formula  symmetry  system  method  remark  result  experiment
Ir2RhPt12  #87  -  DFT (LDA)  -  density of states N(E) averaged over approximately EF ± 0.4 eV 1.487 states/eV per atom  -
LaRhGe  -  film with its surfaces parallel to the (11-20) planes, about 8 Å thick, orientation given in the ordered crystal's axes, with tin in place of the outermost germanium  DFT-PBEsol  -  average nearest-neighbour interatomic distance 2.651 Å; vertical height h between the lowest and highest atoms 7.530 Å; substituent–host nearest-neighbor distance in the film 2.633 Å  -
Ni3Cu7  #12  (010) slab, 5.3 Å slab  r2SCAN+rVV10  -  calculated band gap Eg 0.0 eV  -
Sn2Ge3SSe4  #8  -  DFT-PBEsol  -  length of lattice vector a 6.914 Å; lattice parameter b 4.003 Å; length of lattice vector c 16.82 Å  -
Sc2BiO2  #139  (101) slab, 3.5 Å slab  DFT-HSE06  -  calculated band gap Eg 0.0 eV  -
CeCuOTe  #129  (100) slab, 8.1 Å slab  SevenNet-l3i5 (machine-learned potential)  -  E_surf 0.4 J m-2  -
HgZn2S3  #160  (11-20) slab, 3.9 Å slab  DFT-HSE06  -  conduction band minimum below the vacuum level 3.4 eV  -
CoPd3  P4/mmm  (110) surface, 7.6 Å film  DFT-r2SCAN  -  density of states N(E) averaged over approximately EF ± 0.2 eV 0.833 states/eV per atom; spin polarization ratio near the Fermi energy -56.42 %; maximum atom-resolved spin moment 2.334 μB  -
HfTi5V2N4  Pm  neutral N interstitial, 36-atom cell  DFT-r2SCAN  -  density of states N(E) averaged over approximately EF ± 0.4 eV 0.519 states/eV per atom  -
HfGeO4 (hafnium germanate)  #141  -  OFR2  -  V/N 11 Å³/atom  HfGeO4 (I41/a): volume 10.34 Å³/atom (diffraction)
Ag8In3  #12  -  MS0  -  calculated band gap Eg 0.0 eV  -
NbCoC2  #123  -  PET-OMat-S (machine-learned potential)  -  V/N 10 Å³/atom  -
Te2Se  -  neutral selenium-on-tellurium antisite defect (Se_Te) (3-fold site) in a sheet, 48 atoms per supercell  DFT (LDA)  doubtful  conduction band minimum below the vacuum level 5.3 eV  -
Ca2PdPtIn  C2  -  PET-OMAD-S (machine-learned potential)  -  V/N 22 Å³/atom  -
Sc3GaN  Pm-3m  -  BEEF-vdW  -  density of states N(E) averaged over approximately EF ± 0.4 eV 0.447 states/eV per atom  -
Hf4SbAs2P  #187  (11-20) slab, 3.8 Å slab  DFT-PBEsol  -  density of states N(E) averaged over approximately EF ± 0.2 eV 0.519 states/eV per atom  -
In8Te3Se4S  Pm  As substituting for Te (site 1 of 3), 1 in 6  HSE06+D3(BJ)  -  calculated maximum bandgap in the neighbourhood of the Fermi energy 0.726 eV; calculated gap between the highest occupied and lowest unoccupied levels 0.000 eV  -
NbV5Fe2  #139  -  DFT-r2SCAN  doubtful: it includes the strain energy of another functional's geometry  alloy formation enthalpy from the P4/mmm parent compounds Nb3Fe and V3Fe 82.02 meV/atom  -
Al3B2P4As  #8  (010) slab, 3.6 Å slab  DFT-HSE06  -  calculated band gap Eg 2.4 eV  -
Pt5Al3  Pbam  Pd substituting for Pt (next to 5 Al and 7 Pt), 1 in 20  r2SCAN+rVV10  -  substitution energy 0.0 eV  -
MnFeSi  #189  (10-10) slab, 16.4 Å slab  DFT-r2SCAN  -  density of states N(E) averaged over approximately EF ± 0.2 eV 0.555 states/eV per atom; spin polarization ratio near the Fermi energy -44.47 %; maximum atom-resolved spin moment 3.687 μB  -
Pd14AuBi  #123  neutral bismuth-on-palladium antisite defect (Bi_Pd) (site 5 of 5), 32 atoms per supercell  DFT-r2SCAN  -  average outward displacement of the defect's nearest neighbors 0.046 Å; largest displacement of a host atom 0.205 Å  -
RuRh2Co  P4/mmm  -  PBEsol+SOC  -  magnetic moment per atom 0.5 μB per atom  -
SrHf3N4  P63/mmc  P substituting for N (6-fold site), 1 in 24  DFT-PBEsol  -  substitution energy 2.9 eV  -
YCuSnS3  Ama2  -  DFT-r2SCAN  -  length of lattice vector a 10.29 Å; lattice parameter b 12.86 Å; length of lattice vector c 4.001 Å  -
Hf3TiSe8  #164  neutral titanium self-interstitial (Ti_i), 36-atom supercell, referenced to the pure elements  rVV10  -  formation enthalpy -0.6 eV  -
In7AlAs8  I-4m2  -  DFT-PBEsol  -  calculated gap between the highest occupied and lowest unoccupied levels 0.018 eV  -
K3ZnF6  #87  barium-for-potassium substitution (Ba_K) (8-fold site), 1 in every 9 substituted  r2SCAN+D3(BJ)-ATM+SOC  -  substitution energy -6.1 eV  -
Ta3Sn  Pm-3n  Mo substituting for Sn, 1 in 8  DFT-r2SCAN  -  density of states N(E) averaged over approximately EF ± 0.4 eV 0.871 states/eV per atom  -
Cs2ZnSnTe4  I-42m  (100) surface, 13.5 Å film  DFT-HSE06  -  ionization energy 5.6 eV  -
Al3GaBi4S8  #2  -  DFT-PBEsol  -  V/N 22 Å³/atom  -
BaIr2As2  #139  -  MS-PBEl  doubtful: it includes the strain energy of another functional's geometry  heat of formation -0.7 eV/atom  -